First-principles data

TlMgO6I in No. 149 | B3LYP | theoretical widest gap near the Fermi level: 2.242 eV | theoretical gap between filled and empty levels: 2.242 eV
Al6Cd4O12S in No. 217, He_i^{0}, supercell size: 46 atoms | r2SCAN+D4 | theoretical widest gap near the Fermi level: 3.443 eV | theoretical gap between filled and empty levels: 3.443 eV
monoclinic double perovskite MoCaSr2O6, Mg_Ca, 1 in every 4 substituted | r2SCAN | theoretical widest gap near the Fermi level: 2.688 eV | theoretical gap between filled and empty levels: 2.688 eV [experiment: undoped MoCaSr2O6 (P21/c): band gap = 2.7 eV (powder, diffuse reflectance)]
Na2BSO4F3 in No. 2, N_O (site 2 of 4), dopant: N, 12.5% | WC | theoretical widest gap near the Fermi level: 4.222 eV | theoretical gap between filled and empty levels: 0.991 eV
cubic MgO2, Ag_Mg, 1 in every 16 substituted | mBJ | theoretical widest gap near the Fermi level: 4.501 eV | theoretical gap between filled and empty levels: 0.000 eV [experiment: MgO2 (Pa-3): optical gap = 4.41 eV (nanostructure, UV-Vis absorption)]
AuRbC2 in No. 123 | optB88-vdW | theoretical widest gap near the Fermi level: 2.027 eV | theoretical gap between filled and empty levels: 2.027 eV
RbCO2 in Pbam, S substituting for O (site 1 of 2), 1 in 16 | HSE12s | theoretical widest gap near the Fermi level: 3.857 eV | theoretical gap between filled and empty levels: 3.857 eV
HgCd4SeTe4 in No. 8, substitutional vanadium on the cadmium site (site 4 of 4), 1 in every 12 substituted | HSE06 (remark: doubtful) | theoretical widest gap near the Fermi level: 0.495 eV
ordered In0.5Ga0.5Se in No. 156, Br_Se (site 4 of 4), 1 in every 16 substituted | r2SCAN+D3(BJ) (remark: doubtful: the moment doesn't fit the electron count, so bands are partly filled on this k-mesh) | theoretical widest gap near the Fermi level: 0.644 eV | theoretical gap between filled and empty levels: 0.000 eV
In5Al2Sb7 in Cm, Ga substituting for In (site 1 of 5), 1 in 15 | HSE06 | theoretical widest gap near the Fermi level: 0.694 eV | theoretical gap between filled and empty levels: 0.694 eV
HgZn4S5 in I-4, neutral Hg vacancy, 40-atom cell | DD-r2SCANH (remark: doubtful: the run may have ended in a false, metastable or unconverged electronic or spin state) | theoretical widest gap near the Fermi level: 2.694 eV | theoretical gap between filled and empty levels: 0.000 eV | net spin moment of the cell: 0.250 μB | largest spin moment on one atom: 0.053 μB
1T-TiS2 | HSE06+D3(BJ) | theoretical widest gap near the Fermi level: 0.429 eV | theoretical gap between filled and empty levels: 0.429 eV [experiment: optical gap = 0.7 eV (C6 (CdI2 type), 298 K, near-stoichiometric, slightly Ti-rich)]
Au2MgO4 in No. 15 | DD-r2SCANH | theoretical widest gap near the Fermi level: 3.035 eV | theoretical gap between filled and empty levels: 3.035 eV
chalcopyrite ZnGeAs2 in I-42d, Pb substituting for Ge, 1 in 10 | HSE06 | theoretical widest gap near the Fermi level: 0.827 eV | theoretical gap between filled and empty levels: 0.827 eV [experiment: undoped ZnGeAs2 (I-42d): band gap = 1.16 eV (thermal gap, extrapolated to 0 K, conductivity)]
Pb2Cd2RbCs3 in No. 6, Tl_Pb (site 2 of 2), 1 in every 8 substituted | HISS (remark: doubtful) | theoretical widest gap near the Fermi level: 0.443 eV | theoretical gap between filled and empty levels: 0.443 eV
ordered Mg0.5Zn0.5O in No. 65, F_O (site 3 of 4), 1 in every 12 substituted | HSE06 | theoretical widest gap near the Fermi level: 2.712 eV | theoretical gap between filled and empty levels: 0.000 eV [experiment: Mg0.5Zn0.5O (alloy, P63mc): band gap = 4.5 eV (film)]
Ga5InSe2S4 in No. 8 | HSE12 | theoretical widest gap near the Fermi level: 2.350 eV | theoretical gap between filled and empty levels: 2.350 eV
Mg2PN3 in No. 36 | TM | theoretical widest gap near the Fermi level: 3.680 eV | theoretical gap between filled and empty levels: 3.680 eV [experiment: band gap = 5.3 eV (powder, N K-edge X-ray emission and absorption spectroscopy)]
Al4GaIn3N8 in No. 156 | HSE06 | theoretical widest gap near the Fermi level: 1.447 eV | theoretical gap between filled and empty levels: 1.447 eV
CaGe2O5 in No. 55, Ga_Ge (5-fold site), 1 in every 8 substituted | HSE06 (remark: doubtful) | theoretical widest gap near the Fermi level: 2.389 eV | theoretical gap between filled and empty levels: 1.985 eV
ZnMgSeTe in No. 160 | HSE06 | theoretical widest gap near the Fermi level: 2.501 eV | theoretical gap between filled and empty levels: 2.501 eV
SnLa2MgO6 in No. 148, Ba_La, 1 in every 6 substituted | DD-RSH-CAM | theoretical widest gap near the Fermi level: 5.118 eV | net spin moment of the cell: 1 μB | largest spin moment on one atom: 0.330 μB
TaCuSrS4 in No. 11, Pd_Cu, 1 in every 4 substituted | DD-RSH-CAM | theoretical widest gap near the Fermi level: 2.986 eV | theoretical gap between filled and empty levels: 2.986 eV | net spin moment of the cell: 1 μB | largest spin moment on one atom: 0.655 μB
Mo2Zn3O9 in No. 11, Ag_Mo (site 2 of 2), 1 in every 4 substituted | HSE06 | theoretical widest gap near the Fermi level: 2.654 eV | theoretical gap between filled and empty levels: 0.935 eV | net spin moment of the cell: 1 μB | largest spin moment on one atom: 0.572 μB
BaKSb in No. 157, Ba_i^{0}, supercell size: 27 atoms | DD-r2SCANH (remark: doubtful: a hybrid seldom loses a moment, so this one has probably kept a false state from its start) | theoretical widest gap near the Fermi level: 0.841 eV | net spin moment of the cell: 0.000 μB | largest spin moment on one atom: 0.026 μB
CuRhSiS4 in Imma | GW (G₀W₀@r2SCAN) | theoretical widest gap near the Fermi level: 1.583 eV | theoretical gap between filled and empty levels: 1.583 eV
NaH4O2I in No. 2, Te_I, 1 in every 6 substituted | HSE06 | theoretical widest gap near the Fermi level: 2.294 eV | theoretical gap between filled and empty levels: 1.445 eV | net spin moment of the cell: 1 μB | largest spin moment on one atom: 0.440 μB
RhLi3H4 in No. 63, Ir_Rh, 1 in every 8 substituted | GW (G₀W₀@PBEsol) | theoretical widest gap near the Fermi level: 0.394 eV | theoretical gap between filled and empty levels: 0.394 eV
ZnCd4S4Te in No. 160, Au_Cd (site 4 of 4), 1 in every 16 substituted | r2SCAN+D4 | theoretical widest gap near the Fermi level: 0.551 eV | theoretical gap between filled and empty levels: 0.000 eV
Sr6SeTe5 in No. 12, I_Te (site 1 of 3), 1 in every 15 substituted | HSE06 | theoretical widest gap near the Fermi level: 2.535 eV | theoretical gap between filled and empty levels: 0.000 eV
SnO in Pca21, Cu substituting for Sn, 1 in 16 | rVV10 | theoretical widest gap near the Fermi level: 1.618 eV | theoretical gap between filled and empty levels: 0.000 eV [experiment: undoped SnO (P4/nmm): band gap = 0.7 eV]
InAl2P3 in R3, neutral P vacancy (site 1 of 4), 48-atom cell | HSE06 | theoretical widest gap near the Fermi level: 1.655 eV | theoretical gap between filled and empty levels: 0.000 eV | net spin moment of the cell: 1 μB | largest spin moment on one atom: 0.084 μB